First-principles data

Crystal	Symmetry	Case	Theory	Cell volume per atom [Å3/atom]	experiment
AgI	R3m	-	r²SCAN+D4	32.2	AgI (P6mm): volume = 34.45 Å³/atom (diffraction)
Sn2Sr	Cmcm	-	r²SCAN+rVV10	32.4	-
KYCO3F2	Pm	-	BEEF-vdW	16.4	-
NaReN2	P-6m2	-	r²SCAN	10.5	-
TiO2	Pmmn	-	r²SCAN+D4	11.1	TiO2 (P42/mnm): volume = 10.39 Å³/atom (diffraction)
Pd3LaH	Pm-3m	-	r²SCAN	15.4	-
La3LiI4	P3m1	-	r²SCAN+rVV10	31.2	-
ReTa4P5	I4/m	-	r²SCAN	16.0	-
ordered K0.5Li0.5Br	Cmcm	-	r²SCAN+rVV10	28.6	-
full-Heusler CrFe2Si	-	-	GGA-PBE	10.9	-
Ca2N	Fd-3m	-	r²SCAN	23.0	Ca2N (R-3m): volume = 24.02 Å³/atom (298 K, diffraction)
KCa2YO4	Fmm2	-	r²SCAN	14.7	-
PbSnP2O8	R-3	-	GGA-PBEsol	12.3	-
NpSrN3	I4/mcm	spin-restricted	r²SCAN	14.9	-
NaTaO3	R-3c	-	r²SCAN+rVV10	11.7	NaTaO3 (Pnma): volume = 12.54 Å³/atom (diffraction)
chalcopyrite MgSiAs2	I-42d	-	r²SCAN+rVV10	23.2	-
InHfS4Cl	Pmmn	-	r²SCAN+rVV10	22.9	-
AlZr2N MAX phase	-	-	r²SCAN	16.4	-
NaICl4	I4/mcm	-	r²SCAN+rVV10	27.0	-
LaPa3O9	P3m1	-	r²SCAN	13.9	-
AuTh	Cmcm	-	r²SCAN	26.4	-
spinel Al2CdSe4	-	-	HSE	22.8	Al2CdSe4 (I-4): volume = 25.20 Å³/atom (diffraction)
ZnAl7	Fm-3m	-	r²SCAN	15.7	-
Ag2SrS2	P-3m1	-	r²SCAN	22.3	-
KTi3Bi3Te	Fmmm	-	r²SCAN	26.3	-
GaKGe	P4/nmm	-	r²SCAN	25.7	-
KNaB2O4	C2	-	HSE	13.0	-
NaVMoO6	Cm	-	r²SCAN	12.9	-
PdGeSe	Pmn21	-	r²SCAN+rVV10	19.1	-
K2TeI4	P4/mmm	-	r²SCAN	45.8	-
MoIn2S2	P3m1	-	GGA-PBEsol	20.9	-
Li2Si6O13	C2	-	r²SCAN+rVV10	12.9	-